Calculated properties

Task: estimate the PBE result for the Sn_Sc defect (site 1 of 2) in ordered Sc0.6In0.4N (C2/m) (1 of 9 replaced).
Answer: calculated largest energy gap near the Fermi level 1.476 eV and calculated E_LUMO − E_HOMO 0.000 eV

Task: estimate the PET-OMat-S (machine-learned potential) result for the AgAu (10-11) surface (R-3m) (slab thickness = 10.1 Å).
Answer: surface energy γ 0.78 J/m2

Q: What does PBE+D3(BJ) give for a two-dimensional (2D) nanosheet of Sb2Se2Te (R3m) (1 monolayer) (remark: doubtful)?
A: The CBM depth below vacuum is 4.16 eV.

Task: estimate the PBEsol result for the B_C defect in Hf3CN2 (P-3m1) (1 of 4 replaced).
Answer: length of lattice vector a 3.220 angstrom, lattice parameter c 7.854 angstrom, average of the 6 shortest interatomic distances from the doping site 2.282 angstrom and change in cell volume per atom 0.993 %

Q: What does r²SCAN+D4 give for a two-dimensional (2D) nanosheet of rhombohedral antimony(III) selenide (3-layer slab)?
A: The energy of cleavage is 0.26 J/m2.

Task: estimate the r2SCAN result for the Sb_Sn defect (5-fold site) in Sn2Cu2La (P4/nmm) (Sb doping level: 12.5%).
Answer: mean density of states in a window of roughly ±0.4 eV centred on E_F 0.303 states/eV per atom

Q: What does vdW-DF2 give for a two-dimensional (2D) nanosheet of δ-gallium(II) selenide (4-layer slab) (remark: doubtful)?
A: The valence band maximum below the vacuum level is 5.37 eV.
In the lab, GaSe (P-6m2) shows an ionisation energy of 5.4 eV (ultraviolet photoemission in ultrahigh vacuum).

Task: estimate the LDA result for the (11-20) surface of TiP (P63/mmc) (8.6 Å film) (remark: doubtful: it includes the strain energy of another functional's geometry).
Answer: surface energy γ 2.13 J/m2

Task: estimate the PBEsol result for KAgGeO3 (C2/c).
Answer: conduction-band effective mass 0.36 m0

Task: estimate the PBEsol result for the Se_Br defect in a sheet of LiO4Br (1 of 4 replaced).
Answer: net spin magnetic moment per cell 1 μB and largest local magnetic moment (spin contribution) 0.189 μB

Q: What does PBE give for the BiCuSCl2 (100) surface (Cmcm) (slab thickness = 8.0 Å)?
A: The valence band maximum below the vacuum level is 5.32 eV.

Task: estimate the PET-OMAD-S (machine-learned potential) result for In2PBr (Pmn21).
Answer: volume per atom 26.4 A^3/atom

Task: estimate the PBEsol result for cobalt monogermanide (Pm-3m).
Answer: mean density of states in a window of roughly ±0.2 eV centred on E_F 0.794 states/eV per atom, spin polarization ratio near the Fermi energy -47.49 % and largest local magnetic moment (spin contribution) 0.695 μB

Task: estimate the optB88-vdW result for NbScS4 (P2/m).
Answer: volume per atom 21.1 A^3/atom

Q: What does PW91 give for a two-dimensional (2D) nanosheet of Si3H (H → Br in the outermost H layer)?
A: The calculated E_g is 0.89 eV.

Q: What does PBEsol give for the Si_C^{×} defect (site 3 of 3) in GeSi3C3Sn (P3m1) (32 atoms per supercell)?
A: The mean density of states in a window of roughly ±0.4 eV centred on E_F is 0.146 states/eV per atom.

Task: estimate the HSE06@PBE result for the hexagonal zinc(II) selenide (10-10) surface (slab thickness = 10.3 Å).
Answer: calculated E_g 2.74 eV
Measurements on bulk ZnSe (wurtzite, P63mc) find a band gap of 2.8 eV.

Task: estimate the HSE06@PBE result for a two-dimensional (2D) nanosheet of CdI2-type hafnium disulphide (4-layer slab).
Answer: calculated direct band gap 2.886 eV

Task: estimate the PBEsol result for the Pb_Bi defect in rhombohedral perovskite AlBiO3 (1 of 8 replaced).
Answer: calculated largest energy gap near the Fermi level 2.366 eV and calculated E_LUMO − E_HOMO 0.000 eV

Task: estimate the WC result for TaPO5 (P4/nmm).
Answer: volume per atom 11.8 A^3/atom
In the lab, TaPO5 (P21/c) shows a volume of 14.08 Å³/atom (diffraction).

Q: What does LDA give for Sn3CSi12 (I-4m2)?
A: The ρ is 3.578 g/cm^3, the average nearest-neighbor distance ⟨d_NN⟩ is 2.258 angstrom, the length of lattice vector a is 7.719 angstrom, the lattice parameter c is 10.99 angstrom, the average distance between Sn and its 4 nearest neighbours is 2.505 angstrom and the average distance between C and its 4 nearest neighbours is 2.061 angstrom.

Task: estimate the LDA result for the V_Pt^{×} defect in vacancy-ordered double perovskite rubidium hexachloroplatinate(IV) (Fm-3m) (36 atoms per supercell).
Answer: calculated largest energy gap near the Fermi level 0.605 eV and calculated E_LUMO − E_HOMO 0.605 eV

Task: estimate the rev-vdW-DF2 result for a two-dimensional (2D) nanosheet of 2H-tungsten disulphide (2-layer slab).
Answer: CBM depth below vacuum 4.16 eV
Experimentally, WS2 (R3m) has an electron affinity of 3.62 eV (film, 1 layer, inverse photoemission with UPS).

Task: estimate the optB88-vdW result for Ti2MoWFe8 (P3m1) (remark: doubtful).
Answer: mean density of states in a window of roughly ±0.4 eV centred on E_F 1.366 states/eV per atom, spin polarization ratio near the Fermi energy 0.98 % and largest local magnetic moment (spin contribution) 0.647 μB

Q: What does GFN1-xTB (tight binding) give for SiC3 (Imm2)?
A: The aggregate shear-wave velocity V_S is 8.072 km/s and the elastic Debye temperature θ_D is 1310 K.

Task: estimate the r2SCAN result for the MoTi3Si2C6 (100) surface (C2) (slab thickness = 9.7 Å).
Answer: surface energy γ 1.56 J/m2

Q: What does PBEsol give for a two-dimensional (2D) nanosheet of carbon (in-plane strain ε_xx = ε_yy = +3.2%)?
A: The length of lattice vector a is 2.541 angstrom and the thickness t measured between outermost atomic centres is 0.000 angstrom.

Q: What does LDA give for the V_W^{×} defect (next to 6 S) in WSSe (P-6m2) (24 atoms per supercell) (remark: doubtful)?
A: The net spin magnetic moment per cell is 0.239 μB and the largest local magnetic moment (spin contribution) is 0.025 μB.

Q: What does r2SCAN give for the ordered Hg0.5Mg0.5Te (11-20) surface (R3m) (slab thickness = 4.6 Å)?
A: The surface energy γ is 0.23 J/m2.

Task: estimate the RPBE result for the ordered Ga0.5Al0.5Bi (11-20) surface (P3m1) (slab thickness = 4.5 Å) (remark: doubtful: it includes the strain energy of another functional's geometry).
Answer: surface energy γ 0.18 J/m2

Task: estimate the r2SCAN result for the hexagonal lanthanum(III) chloride (0001) surface (slab thickness = 4.4 Å).
Answer: valence band maximum below the vacuum level 8.65 eV

Task: estimate the PBE+D3(BJ) result for a (001)-oriented slab of gold dioxide (approximately 7 Å thick, with Sb on the outermost Au sites) (remark: doubtful).
Answer: WF 5.95 eV